DFT results

Calculations on Pb at the Sc position in orthorhombic InSc₂N₃ (Immm, No. 71) (substitution level 1/10) with optB86b-vdW yield a theoretical largest gap near EF of 1.024 eV and a theoretical E_LUMO − E_HOMO of 0.000 eV.

Calculations on a freestanding sheet of boron nitride with DFT (LDA) yield a theoretical largest gap near EF of 4.578 eV and a theoretical E_LUMO − E_HOMO of 4.578 eV.

With DFT (LDA), we obtain for a neutral N monovacancy (site 2 of 6) in trigonal AlIn₂N₃ (P3m1, No. 156) (cell size N_atoms = 48) a theoretical largest gap near EF of 0.403 eV and a theoretical E_LUMO − E_HOMO of 0.000 eV.

With DFT (LDA), we obtain for Na at the K position in tetragonal Ti₂LaKO₆ (P4/mmm, No. 123) (substitution level 1/4) a theoretical largest gap near EF of 1.848 eV and a theoretical E_LUMO − E_HOMO of 1.848 eV.

With DFT (r2SCAN), we obtain for monoclinic H₂CdO₂ (Cm, No. 8) a theoretical largest gap near EF of 2.209 eV and a theoretical E_LUMO − E_HOMO of 2.209 eV. Experiment gives H2CdO2 (P-3m1) a band gap of 4.45 eV (nanostructure, 40 nm, optical absorption).

With DFT (r2SCAN), we obtain for zinc-blende scandium mononitride (F-43m, No. 216) a theoretical largest gap near EF of 2.824 eV and a theoretical E_LUMO − E_HOMO of 2.824 eV. In experiments on ScN (Fm-3m), the band gap is 0.9 eV.

Calculations on t-lanthanum vanadate with mBJ yield a theoretical largest gap near EF of 3.997 eV and a theoretical E_LUMO − E_HOMO of 3.997 eV. In experiments on LaVO4 (monoclinic monazite, P21/c), the band gap is 3.5 eV (powder).

With HSE06@PBE, we obtain for neutral antisite B on the Ga sublattice in trigonal AlGaB₂N₄ (P3m1, No. 156) (cell size N_atoms = 32) a theoretical largest gap near EF of 4.918 eV and a theoretical E_LUMO − E_HOMO of 4.918 eV.

With hybrid DFT (HSE06), we obtain for a neutral Sc monovacancy (site 1 of 2) in rhombohedral InSc₂Y₂N₅ (R3m, No. 160) (cell size N_atoms = 30) (remark: doubtful: the moment doesn't fit the electron count, so bands are partly filled on this k-mesh) a theoretical largest gap near EF of 1.564 eV, a theoretical E_LUMO − E_HOMO of 0.000 eV, a total magnetic moment per cell of 2.5 μ_B and a maximum atom-resolved spin moment of 0.374 μ_B.

Calculations on rhombohedral ordered Ga₁.₅Al₀.₅O₃ (R3, No. 146) with r2SCAN0 yield a theoretical largest gap near EF of 6.520 eV and a theoretical E_LUMO − E_HOMO of 6.520 eV. Experimentally, Ga1.5Al0.5O3 (alloy, monoclinic beta, C2/m) has a band gap of 5.15 eV (film, XPS energy loss onset).

Calculations on 3C-silicon carbide with DFT (r2SCAN) yield a theoretical largest gap near EF of 1.756 eV and a theoretical E_LUMO − E_HOMO of 1.756 eV. In the lab, it shows a band gap of 2.39 eV (3C, 298 K).

Calculations on a neutral O monovacancy (site 1 of 6) in trigonal Zn₄CdMgO₆ (P3m1, No. 156) (cell size N_atoms = 36) with HSE06@PBE yield a theoretical largest gap near EF of 2.167 eV and a theoretical E_LUMO − E_HOMO of 2.167 eV.